First-principles data

## Mn3O(CN2)2 (R-3m)
DFT (r2SCAN) results
magnetic moment: 0.00 μB per atom

## SmScGe (I4/mmm)
DFT (PBE) results
remark: 4f moments left out
magnetic moment: 0.25 μB per atom
lab value: saturation moment per atom 0.06667 μB (approximate)

## ordered Na2.5Li0.5Bi (P-4m2)
r2SCAN+rVV10 results
magnetic moment: 0.00 μB per atom

## Cs4CuO4 (P-1)
DFT (r2SCAN) results
remark: the magnetic order is undecided
magnetic moment: 0.33 μB per atom

## PaAl3 (I4/mmm)
DFT (r2SCAN) results
magnetic moment: 0.00 μB per atom

## CsInS2 (I-4)
DFT (PBE) results
magnetic moment: 0.00 μB per atom

## Pd5ZnSe (P4/mmm)
DFT (r2SCAN) results
magnetic moment: 0.00 μB per atom

## Li2YSi (Cmcm)
DFT (PBE) results
magnetic moment: 0.00 μB per atom